DFT results

compound, symmetry, system, functional, remark, result, measured
In₄Zn₁₂MgLi₁₂Ge₁₆, "I-43m, no. 217", -, PBEsol, -, theoretical density 5.03 g/cm³; energy relative to competing phases 112 meV/atom; electronic density of states at the Fermi level N(E_F) 0.38 per eV per atom, -
MnSnGeO6, P312, -, r²SCAN+U, -, shear modulus 126 GPa; elastic modulus 319 GPa, -
ReVFeSr₃O₉, "P6₃mc, no. 186", -, r2SCAN, -, volume 12.2 Å³/atom, -
CoBe₃Se₄, "P-43m, no. 215", -, r2SCAN, -, ΔE_f -0.75 eV/atom, -
SiSF8, P-4, (201) surface, r²SCAN+rVV10, -, surface energy 0.04 J/m², -
MoBe₃N₄, "Pmn2₁, no. 31", -, r2SCAN, -, ΔE_f -0.91 eV/atom, -
Ir₃Sr₂O₈(31-1) slab, "C2/m, no. 12", -, r2SCAN, -, surface energy 1.07 J/m², -
La2Mg14Ga3, R-3m, -, r2SCAN, -, theoretical density 3.18 g/cm³; energy relative to competing phases 39 meV/atom; cohesive energy (E_coh) 2.31 eV/atom; electronic density of states at the Fermi level N(E_F) 0.32 per eV per atom, -
Ga₆Zn₅O₁₄, "P-1, no. 2", -, r2SCAN, -, bulk modulus 185 GPa, -
InSbSi2Te6, R3, "temperature: 600, bands: hse06, carriers: holes, doping: 19", "AMSET without the carriers' screening of phonons (r²SCAN's bands fitted to HSE06's, with spin-orbit coupling)", -, "thermoelectric power from AMSET for 10¹⁹ holes/cm³ at 600 K 495 uV/K; AMSET power factor S²σ at optimal hole doping at 600 K 12.7 μW/(cm K²); maximum p-type power factor along the best axis at 600 K from AMSET 14.7 μW/(cm K²); AMSET p-type PF_best/PF_worst at 600 K and the optimal doping for the best axis 1.7; figure of merit zT at 600 K and optimal hole doping, using an assumed value of κ_l 0.61", -
PtMn₂O₆, "P-31m, no. 162", -, r²SCAN+U, -, magnetization M 0.00 μB per atom, -
Cu₂Pd₂H₃, "Cmmm, no. 65", -, PBEsol, -, magnetization M 0.00 μB per atom, -
ZrO₄Se, "Pnma, no. 62", -, r2SCAN, -, theoretical density 4.30 g/cm³; energy relative to competing phases 14 meV/atom; cohesive energy (E_coh) 5.52 eV/atom, -
FeMn₃(013) slab, "Pmmm, no. 47", -, r2SCAN, -, E_vac − E_F 4.11 eV, -
molybdenum sulfide selenide, "P-3m1, no. 164", -, TASK, -, computed direct–fundamental bandgap difference (TASK) 0.66 eV, -
RuWB₄, "Pmma, no. 51", -, r2SCAN, -, shear modulus 255 GPa; elastic modulus 604 GPa, -
SbOCl₂(021) slab, "Fddd, no. 70", -, r²SCAN+rVV10, may be polar, surface energy 0.14 J/m², -
Fe4CoGa, P4/mmm, -, r2SCAN, -, magnetization M 2.04 μB per atom, -
ZnAl2As2S, Cmc21, temperature: 300, r2SCAN, -, lattice thermal conductivity along [001] at room temperature obtained by solving the BTE with r2SCAN force constants 19.47 W/(m K), -
Y2NiZn, Fm-3m, "(111) surface, no spin", r2SCAN, -, surface energy 1.13 J/m², -
InCdMgAsSe₂(11-20) slab, "R3m, no. 160", -, r2SCAN, -, surface energy 0.48 J/m², -
full-Heusler SnNi₂Lu, -, -, anisotropic Eliashberg theory in r²SCAN, -, anisotropic Migdal–Eliashberg critical temperature T_c calculated with r²SCAN 1.7 K, -
BiNb₂Hf, "P4₂/mmc, no. 131", -, r²SCAN+rVV10, -, ΔE_f -0.04 eV/atom, -
PtGa5, I4/mcm, -, r2SCAN, -, magnetization M 0.00 μB per atom, -
Ag₄MgBa(100) slab, "Cmmm, no. 65", -, r2SCAN, -, E_vac − E_F 3.52 eV, -
CaCu5-type Cu₅Y, "P6/mmm, no. 191", -, PBEsol, -, electron-phonon resistivity at room temperature along the direction of highest conductivity 5.98 μΩ-cm; electrical resistivity anisotropy ratio (max/min) 2.26; phonon-limited electrical resistivity at 77 K from the Ziman formula 1.67 μΩ-cm; phonon-limited temperature coefficient of resistivity α (300 K) 0.355 % per K; Drude relaxation time at room temperature 15.2 fs; plasma frequency (PBEsol) 5.81 eV, -
Hf₂ON₂, "P1, no. 1", -, r2SCAN, -, high-frequency dielectric constant ε_∞ 6.48; wavenumber of the softest optical phonon 96 cm-1; highest Γ-point phonon frequency including LO–TO splitting 802 cm-1, -
Sn₃Ir₂(01-11) slab, "P-3m1, no. 164", -, r2SCAN, -, E_vac − E_F 4.42 eV, -
barium chromate(V), "C2/c, no. 15", -, r²SCAN+U, -, volume 15.7 Å³/atom, Ba3Cr2O8 (R-3m): volume = 15.74 Å³/atom (diffraction)
ordered Ge₀.₇₅Si₀.₂₅, "P-4m2, no. 115", -, r²SCANh, -, computed smallest valence-to-conduction band separation at the same k-point 1.27 eV; computed fundamental gap including spin–orbit effects 0.91 eV; theoretical density 4.67 g/cm³; energy relative to competing phases 7 meV/atom, -
SnHfO₄, "Pmmm, no. 47", -, DD-RSH-CAM with spin-orbit coupling, -, computed difference between the lowest direct and fundamental band gaps (E_dir − E_g) in DD-RSH-CAM 0.00 eV, -
Ti6Sn7O26, C2/c, -, "r²SCAN, on the structure from r²SCAN", -, high-frequency dielectric constant calculated with r2SCAN 4.99, -